According to HSE06, Hf2SrBaO6 in No. 146 has a calculated bandgap of 6.08 eV.

According to vdW-DF2, WMgSe4 in No. 13 has a DOS near EF (about ±0.4 eV) of 0.327 states/eV per atom.

At the HSE06 level, Sn2Ag in No. 225 (constrained to the CuSn2 lattice) shows a frequency of the lowest Γ-point optical mode (negative values denote imaginary frequencies) of 125.3 cm^-1.

According to r²SCAN, BiSb3Nb4O16 in No. 1 has a mean bond length at the Sb site for 6-fold coordination of 2.411 Å.

According to PET-OMAD-S (machine-learned potential), PtLaP in No. 187 has a shear modulus (VRH average) of 54.48 GPa, a Hill-averaged Young's modulus of 142.7 GPa, a c11 of 229.5 GPa, a c12 of 113.2 GPa, a c13 of 80.52 GPa and a c33 of 151.9 GPa.

At the OFR2 level, Ni4Mn3Co in No. 123 (remark: not the ground state) shows a magnetic moment of 1.09 μB/atom.

According to SevenNet-0 (machine-learned potential), Ru2La in No. 227 (constrained to the LaCo2 lattice) (remark: without LO-TO splitting) has a highest Γ-point phonon frequency of 280 cm^-1.

According to HSE03, Al2Ga2In3P7 in No. 160 has a calculated bandgap of 1.76 eV.

According to PBEsol, WAlSe3S in Amm2 has a volume per atom of 21.1 Å³/atom.

At the HSE06 level, Sc4S4TeSe in No. 12 shows a calculated direct gap Eg,dir of 2.217 eV.

According to PET-MAD-S 1.6 (machine-learned potential), HgPdAu6 in I4/mmm has a volume per atom of 17.7 Å³/atom.

According to r2SCANh, Sr2ZrSnO6 in Pm has a volume per atom of 18.3 Å³/atom.

At the PBEsol+SOC level, Fe3CrZr2 in No. 166 (remark: not the ground state; doubtful: the result may owe much to the strain of another method's geometry) shows a magnetic moment of 0.71 μB/atom.

According to LDA, CuAuLa2 in No. 225 has a DOS near EF (about ±0.2 eV) of 0.962 states/eV per atom and a Fermi-surface average of vF of 3.596 10⁵ m/s.

According to PET-OMAD-S (machine-learned potential), Ga3NPAs in Imm2 has a bulk modulus B of 94 GPa.

At the mTASK level, Cd4S2SeTe in P-4m2 shows an average electron effective mass of 0.18 mₑ.

At the PBEsol level, Cs2RbNbSe3Te in Cm shows an orientationally averaged electronic relative permittivity εr,∞ of 4.591 and a static refractive index n(0) averaged over directions of 2.143.

According to HISS, TiZn6O8 in No. 225 (uniaxial [111] strain of +1.5%, laterally clamped) has a calculated direct gap Eg,dir of 4.237 eV.

According to r²SCAN, RbCsBr2 in No. 166 (under 3 GPa) has a calculated bandgap of 5.30 eV.

At the r2SCAN+SOC level, AlW3Nb4 in No. 47 shows a volume per atom of 16.8 Å³/atom.

At the PBEsol level, Cd2MgBeTe4 in No. 111 (+0.8% equibiaxial strain in (001)) shows a frequency of the lowest Γ-point optical mode (negative values denote imaginary frequencies) of 36.71 cm^-1, an orientationally averaged electronic relative permittivity εr,∞ of 7.698, a static refractive index n(0) averaged over directions of 2.775 and an optical birefringence (extraordinary minus ordinary) of 0.002.

According to r²SCAN, Sn3CuBa in No. 107 ((100) in-plane biaxial strain of +1%, no out-of-plane cell relaxation) has a DOS near EF (about ±0.2 eV) of 0.247 states/eV per atom, a strain energy of 1.914 meV atom⁻¹ and a mean in-plane stress σ∥ (positive = tensile) of 1.091 GPa.

At the PBEsol level, ZnNa4P2 in No. 166 shows a ΔHf of -0.36 eV atom⁻¹.

At the optB88-vdW level, Co2CdP2 in No. 139 shows a calculated bandgap of 0.00 eV.

According to r2SCAN-L, CuPd4La in No. 65 has a DOS near EF (about ±0.2 eV) of 0.444 states/eV per atom.

At the PBEsol level, Sc2Te3 in P21/m shows a ΔHf of -1.22 eV atom⁻¹.

According to LDA, osmium tetroxide in No. 121 (under 4 GPa) has a volume per atom of 12.4 Å³/atom. Measurements on OsO4 (C2) at ambient pressure find a volume of 16.43 Å³/atom (diffraction).

At the HSE06 level, Ag2KRbSe2 in No. 99 shows a calculated bandgap of 1.40 eV.

According to PET-OMat-S (machine-learned potential), In2CuPS2 in No. 119 has a volume per atom of 23.2 Å³/atom.

According to r²SCAN, WIn6O12 in No. 148 (-3% equibiaxial strain in (0001)) has an a of 9.232 Å, a length of lattice vector c of 9.211 Å, a density ρ of 7.801 g/cm^3, an average nearest-neighbor distance of 1.990 Å, a minimum distance from W to its nearest neighbors of 1.918 Å and a longest W–X distance (X = first-shell neighbor) of 1.918 Å. Experiment gives unstrained WIn6O12 (R-3) a = 9.494, c = 8.952 Å.

According to PBEsol+SOC, RhNaF6 in No. 148 (-2.4% equibiaxial strain in (0001)) has a DOS near EF (about ±0.2 eV) of 0.772 states/eV per atom, a largest on-site spin moment of 1.144 μB and a magnitude of the largest atomic orbital magnetic moment of 0.279 μB.

At the rigid-ion Morse (force field) level, post-perovskite magnesium metagermanate in No. 63 (-1% equibiaxial strain in (100)) shows a volume per atom of 9.2 Å³/atom. Experimentally, unstrained MgGeO3 (C2/c) has a volume of 10.88 Å³/atom (293 K, diffraction).